Simulation summary

As measured, VO2 (P21/c) has a work function of 4.81 eV. At the DFT-PBEsol level, the (001) surface of rutile VO2 (P42/mnm) (4.2 Å film) shows a workfunction of 4.83 eV.

At the DFT-PBEsol level, the (101) surface of PtAu (P4/mmm) (9.1 Å film) shows a workfunction of 5.32 eV.

According to DFT-PBE, an ultrathin sheet of Sn2SeSTe2 has a workfunction of 5.18 eV.

At the revPBE level, the (111) surface of CaF2-type PtAl2 (3.4 Å film) shows a workfunction of 3.92 eV.

According to DFT-PBEsol, a film, in (111) orientation, of Mo (about 13 Å thick) has a workfunction of 3.60 eV.

According to DFT-PBE, the (001) surface of TaSTe (F-43m) (16.0 Å film) has a workfunction of 4.65 eV.

At the DFT-r2SCAN level, the (010) surface of Hf2TiMoC4 (C2/m) (7.9 Å film) shows a workfunction of 3.54 eV.

In the lab, SrB6 (Pm-3m) shows a work function of 2.67 eV (Richardson constant 0.14 A/cm2K2). According to DFT-r2SCAN, the (110) surface of SrB6 (Pm-3m) (5.9 Å film) (remark: doubtful) has a workfunction of 4.87 eV.

According to DFT-PBE, the (10-10) surface of CrFeTe2 (P-3m1) (13.9 Å film) has a workfunction of 4.36 eV.

At the DFT (LDA) level, the (11-20) surface of Si2CGe (R3m) (5.1 Å film) shows a workfunction of 4.93 eV.

In the lab, the (110) surface of NiAl (Pm-3m) shows a work function of 4.81 eV (CsCl structure (B2), (110) face, photoemission low-energy cutoff). At the DFT (LDA) level, the (110) surface of CsCl-type NiAl (8.2 Å film) shows a workfunction of 4.82 eV.

According to DFT-PBEsol, the (001) surface of TiNbN2 (I41/amd) (6.4 Å film) has a workfunction of 2.94 eV.

According to DFT-PBE, the (11-20) surface of TiAl (P-6m2) (5.8 Å film) has a workfunction of 3.44 eV.

According to DFT-PBE, the (100) surface of Pb4SnSe5 (I4/mmm) (6.4 Å film) has a workfunction of 3.85 eV.

Experiment gives Ti2O3 (R-3c) a work function of 3.9 eV (single crystal, (10-12) face, UHV cleaved). According to DFT-PBEsol, the (0001) surface of tistarite (Ti2O3) (4.6 Å film) has a workfunction of 3.35 eV.

According to DFT-PBEsol, the (11-20) surface of TaNbN2 (P-6m2) (7.4 Å film) has a workfunction of 4.11 eV.

At the DFT-PBEsol level, the (11-20) surface of IrCu (P-6m2) (6.6 Å film) shows a workfunction of 4.83 eV.

At the DFT-PBE level, the (100) surface of TaNbP2 (Imm2) (9.9 Å film) shows a workfunction of 4.72 eV.

According to DFT-PBEsol, the (10-10) surface of InBi (P63/mmc) (14.4 Å film) has a workfunction of 4.28 eV.

According to r²SCAN+rVV10, an ultrathin sheet of HfSnS2Se2 (P2/m) (3 layers) has a workfunction of 6.33 eV.

According to DFT-r2SCAN, an ultrathin sheet of Nb2CS2 (R-3m) (2 layers) (remark: doubtful) has a workfunction of 5.73 eV.

At the DFT-PBEsol level, the (110) surface of CoAgAl2 (P4/mmm) (6.0 Å film) shows a workfunction of 4.80 eV.

At the DFT-r2SCAN level, a film, in (100) orientation, of ThSb2 (about 9 Å thick, with Bi for the outermost Sb) shows a workfunction of 4.84 eV.

At the DFT-r2SCAN level, the (100) surface of Ti3MoSi2C6 (C2) (4.8 Å film) shows a workfunction of 4.25 eV.